With DFT (PBEsol), we obtain for NbAsS (Immm) (uniaxial [001] strain of +3%, laterally clamped) (remark: without LO-TO splitting) a highest phonon wavenumber at q = 0 (without LO–TO splitting) of 306 cm⁻¹.
Calculations on V2Pb (I4/mmm) with DFT (r2SCAN) (remark: without LO-TO splitting) yield a highest phonon wavenumber at q = 0 (without LO–TO splitting) of 250 cm⁻¹.
With DFT (PBEsol), we obtain for KSr2InBr6 (R3) (remark: without LO-TO splitting) a highest phonon wavenumber at q = 0 (without LO–TO splitting) of 147 cm⁻¹.
With DFT (r2SCAN), we obtain for MgZn2O3 (Cmc2_1) (remark: without LO-TO splitting) a highest phonon wavenumber at q = 0 (without LO–TO splitting) of 550 cm⁻¹.
Calculations on AlIn3P3Sb (Pm) (-1.2% uniaxial strain along [100]) with PET-MAD-S 1.6 (machine-learned potential) (remark: without LO-TO splitting) yield a highest phonon wavenumber at q = 0 (without LO–TO splitting) of 414 cm⁻¹.
Calculations on BaTiN2 (P4/nmm) with PET-OMAD-S (machine-learned potential) (remark: without LO-TO splitting) yield a highest phonon wavenumber at q = 0 (without LO–TO splitting) of 764 cm⁻¹.
With DFT (PBEsol), we obtain for ordered InP0.25Sb0.75 (R3m) (remark: without LO-TO splitting) a highest phonon wavenumber at q = 0 (without LO–TO splitting) of 291 cm⁻¹.
Calculations on CaCuN (P4_2/mmc) with DFT (r2SCAN) (remark: without LO-TO splitting) yield a highest phonon wavenumber at q = 0 (without LO–TO splitting) of 736 cm⁻¹.
With MACE-MPA-0 (machine-learned potential), we obtain for Ge4S2SeTe (Cm) (at 1.5 GPa) (remark: without LO-TO splitting) a highest phonon wavenumber at q = 0 (without LO–TO splitting) of 240 cm⁻¹.
With DFT (PBEsol), we obtain for zinc-blende Si0.5Ge0.5 (+1.2% isotropic strain within the (111) plane) (remark: without LO-TO splitting) a highest phonon wavenumber at q = 0 (without LO–TO splitting) of 403 cm⁻¹. When Si0.5Ge0.5 (diamond-type random alloy, Fd-3m) is measured, the highest zone-centre phonon is 490 cm⁻¹ (film, 300 K, Raman scattering).
Calculations on GeBi2Te4 (R-3m) (uniaxial [1-100] strain of -1.2%) with r2SCAN+rVV10 (remark: without LO-TO splitting) yield a highest phonon wavenumber at q = 0 (without LO–TO splitting) of 155 cm⁻¹. In experiments on unstrained GeBi2Te4 (R-3m), the highest zone-centre phonon is 152 cm⁻¹ (single crystal, 300 K, Raman scattering).
With DFT (PBEsol), we obtain for MgPdF6 (Fm-3m) (remark: without LO-TO splitting) a highest phonon wavenumber at q = 0 (without LO–TO splitting) of 654 cm⁻¹.